r2SCAN run on YRh2 (space group Fd-3m) finished: formation energy from the elements = -0.8 eV atom⁻¹ [lab value: formation enthalpy -196.2 kJ/mol (powder, direct synthesis calorimetry at 1473 K)]
PBE run on PdIn (space group No. 221) finished: formation energy from the elements = -0.5 eV atom⁻¹ [lab value: formation enthalpy -122.8 kJ/mol (powder, 320 K, liquid-tin solution calorimetry)]
HSE06, corrected for spin-orbit coupling run on B1 SrTe finished: formation energy from the elements = -1.9 eV atom⁻¹
r²SCAN+D3 run on EuCdGeSe4 (space group No. 40) finished: formation energy from the elements = -1.0 eV atom⁻¹